Within r2SCAN meta-GGA, sodium disilicate (space group No. 60) is found to have a volume of 13.4 Å^3/atom. When Na2Si2O5 (P21/c) is measured, the volume is 13.09 Å³/atom (diffraction).
CuPt-ordered GaAlAs2 was studied in HSE06 hybrid DFT, where its volume equals 22.9 Å^3/atom.